First-principles data

Compound & Symmetry & Case & Method & V/N [Å³ per atom] & measured \\
\hline
NiPtAuZn & P4/mmm & spins ferromagnetic & DFT (r2SCAN) & 14.2 & - \\
Cu2In3Au2 & C2/m & - & PET-MAD-S 1.6 (machine-learned potential) & 18.4 & - \\
RbCuAg2Se2 & C2/m & - & hybrid DFT (HSE06) & 32.0 & - \\
Cu4AgAl5 & P4/mmm & -2.4% uniaxial strain along [110] & PET-OMAD-S (machine-learned potential) & 13.5 & - \\
Ta5TiSi8 & Amm2 & - & DFT-PBEsol & 14.9 & - \\
W2Mo2SeTe7 & Cm & -1% biaxial strain in the (100) plane & rev-vdW-DF2 & 24.5 & - \\
Fe2Co5Ni & I4/mmm & uniaxial strain ε = -1% along [001] & DFT (LDA) & 10.1 & - \\
NbO & P4/nmm & - & DFT (r2SCAN) & 11.6 & NbO (Pm-3m): volume 12.44 Å³/atom (diffraction) \\
CaPbTe2 & P4/mmm & - & DFT-PBEsol & 32.6 & - \\
Na8AgAuBr6 & Immm & - & DFT (r2SCAN) & 26.6 & - \\
TiNi5As & P4/mmm & - & vdW-DF2 & 13.7 & - \\
N-Nb2O5 & - & - & CHGNet 0.3.0 (machine-learned potential) & 14.8 & Nb2O5 (C2/c): volume 11.91 Å³/atom (diffraction) \\
NaInSnTe4 & I-4 & - & MACE-MPA-0 (machine-learned potential) & 38.8 & - \\
Sc4RhNi2Zn & R-3m & - & DFT (r2SCAN) & 16.6 & - \\
Co2NiAl5 & R-3m & at 1.5 GPa & MACE-MPA-0 (machine-learned potential) & 13.8 & - \\
WCo3 & P-6m2 & - & PET-OMat-S (machine-learned potential) & 12.3 & WCo3 (P63/mmc): volume 11.69 Å³/atom (diffraction) \\
KMnVF6 & P312 & - & DFT (r2SCAN) & 15.9 & - \\
WHfS4 & P-6m2 & - & rev-vdW-DF2 & 19.7 & - \\
Pd4Ag5 & C2/m & +1.5% isotropic strain within the (001) plane & DFT (r2SCAN) & 16.4 & - \\
InGaAs2 & Imma & - & DFT-PBEsol & 20.7 & - \\
Pb2BiI & R-3m & - & hybrid DFT (HSE06) & 37.4 & - \\
RuCu3Al5 & I-4m2 & +1.2% uniaxial strain along [100] & DFT (r2SCAN) & 15.5 & - \\
FePt4PdP & P4/mmm & - & DFT-PBEsol & 14.6 & - \\
TiV4Mo & F-43m & - & vdW-DF2 & 15.3 & - \\